Computed values

HSE06 hybrid DFT predicts that Be2STe3Zn2 in R3m, No. 160 has a calculated energy gap of 1.70 eV. PBEsol+DMFT gives Cu2Fe2O5S2Sr3 in I4/mmm, No. 139 (biaxial ε_∥ = -2%, (001) plane) a calculated energy gap of 1.45 eV. WC predicts that AsIn4N2P in Pmm2, No. 25 (4.5 GPa) has a calculated energy gap of 0.00 eV. r2SCAN meta-GGA gives As3La4PPd2Pt2 in C2, No. 5 (biaxial ε_∥ = -2%, (001) plane) a calculated energy gap of 0.00 eV. HSE06 hybrid DFT predicts that Cr8Ni in I4/mmm, No. 139 has a calculated energy gap of 0.00 eV. PBEsol+D3(BJ) predicts that SSeSn in Ima2, No. 46 (Ima2-type order, 57% pairs of dissimilar atoms) has a calculated energy gap of 1.24 eV. Measurements on SSeSn (alloy, P-3m1) find a band gap of 1.59 eV (nanostructure, diffuse reflectance). WC predicts that CoFe5MnPt in Amm2, No. 38 has a calculated energy gap of 0.00 eV. WC gives Al5Cu3NiRh in P4mm, No. 99 (biaxial ε_∥ = +1%, (100) plane) a calculated energy gap of 0.00 eV. HSE06 hybrid DFT predicts that CSi2Sn in Pmm2, No. 25 has a calculated energy gap of 0.00 eV. GW (G0W0 from PBE) gives CsKTi2O12I2 in C2 (+0.8% biaxial strain in the (001) plane) a calculated energy gap of 4.33 eV. B1WC predicts that Ge2Si in C2221, No. 20 has a calculated energy gap of 1.42 eV. r²SCAN+SOC gives Ti4Mn2Rh4Au2Al3Ga in Fmm2 (+3% uniaxial strain along [010]) a calculated energy gap of 0.00 eV.